First-principles data

AgAlO<sub>2</sub> (#33), Cu replacing Al, 1/8 substitution by r²SCAN (remark: doubtful) => calculated widest band gap in the vicinity of the Fermi level 0.425 eV [experimental value: undoped AgAlO2 (Pna21): band gap = 2.95 eV (powder)]
4H-SiC, Au replacing Si (site 2 of 2), 1/16 substitution by SG4 => calculated widest band gap in the vicinity of the Fermi level 0.635 eV, calculated gap between the highest occupied and lowest unoccupied levels 0.000 eV [experimental value: undoped SiC (4H, P63mc): band gap = 3.3 eV]
1T-SnS<sub>2</sub>, neutral Sn vacancy defect, 27-atom host supercell by r2SCAN+D3(BJ) => mean radial shift ⟨Δr⟩ of the defect's first neighbours (negative if inward) -0.070 Å, maximum atomic displacement in the host lattice 0.074 Å
TaMoN<sub>2</sub> (#164) by PBEsol => lowest zone-center optical phonon frequency (negative if imaginary) 171.1 cm-1
LaRh<sub>3</sub>In<sub>4</sub> (#229) by RPA@r2SCAN (remark: doubtful: the cell and its end members may not have kept one structure) => formation energy referenced to the Pm-3m phases of RhIn and LaIn 543.1 meV/atom
Ba<sub>4</sub>LaO<sub>5</sub> (#79), (100) surface plane, 17.1-Å-thick slab by HSE06 (remark: doubtful: it includes the strain energy of another functional's geometry) => surface energy per unit area 0.40 J m-2
WPt<sub>9</sub>Cu<sub>2</sub> (#123), neutral Pt vacancy defect (site 1 of 4), 48-atom host supercell by r²SCAN => density of states N(E) averaged over approximately E<sub>F</sub> ± 0.4 eV 0.857 states/eV per atom
LaAgCuZn<sub>3</sub> (#187), neutral interstitial He atom, 36-site supercell, all Δμ = 0 relative to the elemental phases by r²SCAN => ΔE<sub>f</sub> 1.16 eV
PtPd<sub>5</sub>Ag<sub>4</sub> (#123), (110) surface plane, 7.9-Å-thick slab by HSE06 (remark: doubtful: it includes the strain energy of another functional's geometry) => surface energy per unit area 1.21 J m-2
HfZr<sub>4</sub>Zn (#123), (110) surface plane, 4.4-Å-thick slab by PBEsol => calculated energy band gap 0.00 eV
Mg<sub>8</sub>In<sub>3</sub> (#12), (100) surface plane, 9.6-Å-thick slab by LDA (remark: doubtful: it includes the strain energy of another functional's geometry) => surface energy per unit area 0.91 J m-2
Pt<sub>2</sub>Pd<sub>4</sub>In (#12), (110) surface plane, 10.7-Å-thick slab by r²SCAN => mean NN distance 2.719 Å, film thickness measured between the outermost atomic centers 10.03 Å, shortest interatomic distance 2.670 Å
Y2Pd6B (Fm-3m), Zn substituting for Pd, 1 in 24 by HSE06 (remark: doubtful: it includes the strain energy of another functional's geometry) => ΔE<sub>sub</sub> 1.60 eV
HfZrCoSi2 (I-4m2), (100) surface, 3.8 Å film by HSE06 => calculated energy band gap 0.00 eV
TiAl2 (Cmmm), Pb substituting for Al (site 3 of 3), 1 in 24 by PET-OMat-S (machine-learned potential) => ΔE<sub>sub</sub> 1.76 eV
Fe<sub>3</sub>Ir (#59) by MS-PBEl (remark: doubtful: it includes the strain energy of another functional's geometry) => formation enthalpy 0.04 eV/atom